[r2SCANh] MgGeN2 (magnesium germanium nitride) in R-3m, #166, (10-10) biaxial strain, ε∥ = -3%, ε⊥ = 0: calculated direct band gap = 4.688 eV; vs experiment: MgGeN2 (Pna21): band gap 4.28 eV (film, optical transmittance)
[DFT-PBEsol] In2BaTeSe3 in C2, #5, ε_biax = -3% in the (100) plane: ΔE vs. the undeformed cell = 9.549 meV atom⁻¹, half-trace of the in-plane stress tensor (compression negative) = -1.704 GPa
[GW (G0W0@r2SCAN)] PtBaAs2O8 in C2/m, #12: calculated direct band gap = 3.974 eV
[DFT-r2SCAN] AuCuVNb2 in I4mm, #107: volume = 15.7 Å^3/atom
[DFT-HSE06] Pt2Sc2LaMg in C2/m, #12: calculated energy band gap = 0.00 eV
[DFT-HSE06] Cs2ThSnS4 in P2/m: mass density = 4.888 g/cc, average nearest-neighbor distance = 2.988 Å, unit cell dimension a = 7.437 Å, unit-cell parameter b = 4.263 Å, c = 8.339 Å, ∠(a, c) of the conventional cell = 106.8 °
[DFT-HSE06] HfAs in P4/nmm, #129: volume = 19.6 Å^3/atom
[DFT-r2SCAN] HfCu2Br6 in R-3, #148: calculated energy band gap = 1.81 eV